DFT results

At the MACE-MPA-0 (machine-learned potential) level, C8 Si7 Sn1 in F-43m shows a mean atomic volume of 11 Å3/atom.

At the LDA level, Cl8 Hf1 Zr1 in P2 shows a mean atomic volume of 23 Å3/atom.

According to CHGNet 0.3.0+D3(BJ) (machine-learned potential), alpha-ZrNI has a mean atomic volume of 24 Å3/atom.

According to PBE, Ba1 Ga2 Zn2 in P4/nmm has a mean atomic volume of 23 Å3/atom.

According to MACE-MPA-0 (machine-learned potential), Ba2 Ge1 Se2 Te2 in P2_1/m has a mean atomic volume of 35 Å3/atom. Experimentally, Ba2 Ge1 Se2 Te2 (P21/m) has a volume of 33.13 Å³/atom (diffraction).

According to PET-OMat-S (machine-learned potential), Ge2 Pt1 in Pnnm has a mean atomic volume of 18 Å3/atom. As measured, it has a volume of 17.39 Å³/atom (diffraction).

According to PBEsol, B1 N2 Sc1 in Pmn2_1 has a mean atomic volume of 9 Å3/atom.

At the PBE level, Ba3 F4 I4 Sr1 in I4mm (remark: doubtful) shows a mean atomic volume of 32 Å3/atom.

According to LDA, rosiaite-type PbSb2O6 has a mean atomic volume of 14 Å3/atom. As measured, it has a volume of 14.54 Å³/atom (diffraction).

At the r2SCAN+rVV10 level, L10 NiPt shows a mean atomic volume of 13 Å3/atom.

At the MACE-MPA-0+D3(BJ) (machine-learned potential) level, Al5 As4 Ga1 P2 in Cm shows a mean atomic volume of 22 Å3/atom.

According to PBE, Hf1 O9 Pb3 Sn1 Zr1 in Cm has a mean atomic volume of 15 Å3/atom.

According to PBE+D3(BJ), S1 Se1 W1 in P-3m1 has a mean atomic volume of 19 Å3/atom.

According to PBEsol, Cd3 Se2 Te1 in P6_3mc has a mean atomic volume of 30 Å3/atom.

According to PBEsol, Bi2 Pt1 in I4/mmm has a mean atomic volume of 24 Å3/atom. Measurements on Bi2 Pt1 (Pa-3) find a volume of 25.09 Å³/atom (diffraction).

At the r2SCAN+rVV10 level, Mg1 O2 Zn1 in R3m shows a mean atomic volume of 12 Å3/atom.

At the LDA+U level, O6 Sr2 Ti1 Zr1 in Fm-3m shows a mean atomic volume of 13 Å3/atom.

At the PBE+D3(BJ) level, Mo1 Nb1 Se3 Te1 in P3m1 shows a mean atomic volume of 21 Å3/atom.

At the PBEsol level, P2 Ta1 V1 in Imm2 shows a mean atomic volume of 14 Å3/atom.

At the PET-MAD-S 1.6 (machine-learned potential) level, Hf1 N2 Ti1 in P-6m2 shows a mean atomic volume of 11 Å3/atom.

According to PBE+D3(BJ), Bi1 S3 Sb1 in Cm has a mean atomic volume of 24 Å3/atom.

At the PET-MAD-S 1.6 (machine-learned potential) level, Li1 Na1 O6 Ta1 V1 in R3 shows a mean atomic volume of 11 Å3/atom.

At the RPBE level, Cs2 Pt3 S4 in Fmmm (remark: doubtful: it relaxed to a cell whose proportions differ from the given one's by over 8%) shows a mean atomic volume of 32 Å3/atom. As measured, Cs2 Pt3 S4 (Fmmm) has a volume of 26.22 Å³/atom (diffraction).

According to PET-OMAD-S+D3(BJ) (machine-learned potential), Br1 Cl3 Cu4 in P-43m has a mean atomic volume of 19 Å3/atom.